Calculated properties

Experimentally, Ni2MnGa (Fm-3m) has a formation enthalpy of -119.2 kJ/mol, or -0.3089 eV/atom (298 K, direct reaction calorimetry). r2SCAN gives L21 Ni2MnGa a ΔEf of -0.38 eV atom⁻¹.

r2SCAN+D3 gives vacancy-ordered double perovskite Cs2TeBr6 [Fm-3m] a ΔEf of -1.25 eV atom⁻¹.

As measured, K2Si2O5 (Cc) has a formation enthalpy of -2508.7 kJ/mol (monoclinic, 298 K). r2SCANh gives K2Si2O5 [Cc] a ΔEf of -2.75 eV atom⁻¹.

In experiments on NH6AsO4 (I-42d), the formation enthalpy is -251.47 kcal/mol (298 K). revPBE+D3 gives KDP-type NH6AsO4 a ΔEf of -0.84 eV atom⁻¹.